Computed values

| Formula | Symmetry | System | Theory | Remark | Result | experiment |
|---|---|---|---|---|---|---|
| ZnNi2AuN | P4/mmm | - | HSE06 | - | formation energy per atom -0.02 eV atom⁻¹ | - |
| Na4Cu2PSb | No. 38 | - | PET-OMat-S (machine-learned potential) | - | bulk elastic modulus 29 GPa | - |
| GaAlN2 | No. 156 | - | r2SCAN | - | lattice parameter a 3.145 angstrom; unit-cell parameter c 5.096 angstrom; mass per unit volume 4.743 g/cc; mean nearest-neighbour (NN) spacing 1.906 angstrom; minimum first-shell distance around Ga 1.934 angstrom; longest Ga–neighbour distance in the first coordination sphere 1.966 angstrom | - |
| Sn2Se3S | No. 42 | - | vdW-DF-C09 | - | mean atomic volume 25.1 Å^3/atom | - |
| VFeSb | No. 194 | uniaxial [1-100] strain of -3% | HSE06 | doubtful | net magnetic moment μ 0.83 μ_B/atom | - |
| Al5PAs3Sb | No. 160 | - | PBEsol | doubtful | average electronic part of the relative permittivity 9.850; lattice thermal conductivity (κxx + κyy + κzz)/3 at room temperature 26.25 W m⁻¹ K⁻¹; κL perpendicular to c at room temperature 31.72 W m⁻¹ K⁻¹; c-axis κ_lat at room temperature 15.33 W m⁻¹ K⁻¹; mean phonon thermal conductivity κph at room temperature, excluding phonon-isotope scattering 26.40 W m⁻¹ K⁻¹; long-wavelength index of refraction (isotropic average) 3.139 | - |
| VSnS3Se | No. 156 | - | r2SCAN+D3(BJ) | - | DOS within ~0.2 eV of EF 0.249 states/eV per atom; spin polarization P close to the Fermi level 87.41 %; max. atomic spin moment ms 1.304 Bohr magnetons | - |
| platinum monoboride (PtB) | No. 141 | - | optB88-vdW | - | DOS within ~0.2 eV of EF 0.332 states/eV per atom | - |
| InGa2AlP4 | No. 156 | at the lattice parameters of InGa2AlAs4 | HSEsol | - | theoretical minimum vertical band gap 1.413 eV | - |
| gallium(III) sulfide (Ga2S3) | No. 167 | - | PBEsol | without LO-TO splitting | highest-frequency Γ mode without LO–TO splitting 363 1/cm | Ga2S3 (Cc): highest zone-centre phonon = 407 cm⁻¹ (powder, Raman scattering) |
| YCu4Zn2 | No. 139 | - | r2SCAN+SOC | - | DOS within ~0.2 eV of EF 0.449 states/eV per atom | - |
| WC-type tantalum carbide | - | - | HSE06 | without LO-TO splitting | highest-frequency Γ mode without LO–TO splitting 512 1/cm | - |